With BEEF-vdW, we obtain for AuK2Rb2Br2Cl [#10] (ε_biax = +3.6% in the (001) plane, all other strains zero) a calculated minimum direct band gap of 3.301 eV.
As measured, YZn (Pm-3m) has a volume of 22.90 Å³/atom (diffraction). Calculations on B2 YZn [Pm-3m] with LDA yield a cell volume per atom of 21.0 Å^3/atom.
With GGA-PBEsol, we obtain for Co7Al2 [P-3m1] (spins alternating (11-20) planes) a crystallographic density Dx of 8.172 g/cc and a mean nearest-neighbour distance of 2.416 Å.
Calculations on Pd6TiZr2Hf3 [#35] with GGA-PBEsol yield a DOS within ~0.4 eV of EF of 0.906 states/eV per atom.